DFT results

InGaSSe$_{2}$ (space group Cc)
functional: HSE12s
S-wave velocity of the polycrystalline material: 1.894 km s⁻¹
Θ$_{D}$ (elastic): 208.9 K

Ti$_{3}$NbSi$_{8}$ (space group Cm)
functional: MACE-MPA-0 (machine-learned potential)
S-wave velocity of the polycrystalline material: 4.677 km s⁻¹
Θ$_{D}$ (elastic): 633.4 K

MgCdSeS (space group I4$_{1}$md)
functional: PET-OMAD-S (machine-learned potential)
S-wave velocity of the polycrystalline material: 2.710 km s⁻¹
Θ$_{D}$ (elastic): 330.8 K

CdHg$_{3}$TeSe$_{3}$ (space group Cm)
functional: DFT (PBEsol)
S-wave velocity of the polycrystalline material: 1.384 km s⁻¹
Θ$_{D}$ (elastic): 149.3 K

CaAl$_{2}$Se$_{3}$S (space group Ccc2)
functional: PET-OMAD-S (machine-learned potential)
S-wave velocity of the polycrystalline material: 2.340 km s⁻¹
Θ$_{D}$ (elastic): 270.0 K

YBi3O2S4 (space group Cm)
functional: DFT (PBEsol)
S-wave velocity of the polycrystalline material: 1.972 km s⁻¹
Θ$_{D}$ (elastic): 240.6 K

TaNbRh$_{2}$In (space group Cmcm)
functional: PET-OMat-S (machine-learned potential)
S-wave velocity of the polycrystalline material: 1.807 km s⁻¹
Θ$_{D}$ (elastic): 235.1 K

rock-salt GaN (space group Fm-3m)
functional: DFT (PBEsol)
S-wave velocity of the polycrystalline material: 4.559 km s⁻¹
Θ$_{D}$ (elastic): 712.0 K
experiment: GaN (P63mc): transverse speed of sound = 4.44 km/s (from the single-crystal elastic constants), Debye temperature = 653 K (single crystal, from elastic constants, average of measured single-crystal elastic constants)

Rh$_{2}$In$_{3}$Sn (space group Fmm2)
functional: DFT (PBEsol)
S-wave velocity of the polycrystalline material: 2.092 km s⁻¹
Θ$_{D}$ (elastic): 260.1 K

In$_{2}$Al$_{2}$S$_{2}$TeSe (space group Pm)
functional: DFT (PBEsol)
S-wave velocity of the polycrystalline material: 1.991 km s⁻¹
Θ$_{D}$ (elastic): 227.4 K

Al$_{2}$BPAs$_{2}$ (space group P3m1)
functional: DFT (PBEsol)
S-wave velocity of the polycrystalline material: 3.585 km s⁻¹
Θ$_{D}$ (elastic): 445.3 K

VAl (space group P2$_{1}$/m)
functional: DFT (PBEsol)
S-wave velocity of the polycrystalline material: 4.087 km s⁻¹
Θ$_{D}$ (elastic): 563.8 K

NiPd$_{2}$Sn (space group P4/mmm)
functional: PET-OMAD-S (machine-learned potential)
S-wave velocity of the polycrystalline material: 2.446 km s⁻¹
Θ$_{D}$ (elastic): 333.5 K

PbAg2SiS3Se (space group P1)
functional: DFT (PBEsol)
S-wave velocity of the polycrystalline material: 1.541 km s⁻¹
Θ$_{D}$ (elastic): 183.8 K

CsKLi$_{2}$ZrTe$_{4}$ (space group P2)
functional: hybrid DFT (HSE06)
S-wave velocity of the polycrystalline material: 1.230 km s⁻¹
Θ$_{D}$ (elastic): 122.1 K

Y3ScPt4Sb4 (space group P-43m)
functional: PET-OMAD-S (machine-learned potential)
S-wave velocity of the polycrystalline material: 2.308 km s⁻¹
Θ$_{D}$ (elastic): 270.8 K